First-principles data

DFT-PBE gives CrTa2O6 (P42/mnm) a magnetization M of 0.00 μB/atom.
DFT (r2SCAN) gives Sc4N2S3 (C2/m) a mass density of 3.22 g/cm³, a signed distance to the hull of all other phases (positive above) of 42 meV atom⁻¹ and a cohesive energy per atom of 5.97 eV per atom.
DFT (r2SCAN) gives RaCuBS3 (C2/m, No. 12) a calculated Eg of 1.44 eV.
hybrid DFT (HSE06) gives AgBiP2Se6 (P-31c, No. 163) a calculated minimum vertical gap between the valence and conduction bands of 2.10 eV. Experiment gives AgBiP2Se6 (R-3) a smallest direct gap of 1.67 eV (at 20 K, by thermoreflectance, on a thin flake).
r²SCAN+rVV10 gives (NH4)2(Br2)Br2 (Cmce, No. 64) a magnetization M of 0.00 μB/atom.
DFT (r2SCAN) predicts that YNi (Pm-3m) has a B0 of 90 GPa.
hybrid DFT (HSE06) predicts that SrBe2F6 (Fmm2, No. 42) has a calculated minimum vertical gap between the valence and conduction bands of 9.90 eV.
r²SCAN+rVV10 predicts that ZrTeI (R-3m, No. 166) has a maximum local magnetic moment of 0.46 μ_B, a μ0M of 0.11 T, a spin polarization ratio at the Fermi energy (absolute value) of 68 % and an energy advantage of parallel spin alignment over the best alternative arrangement of 0.0 meV per magnetic atom.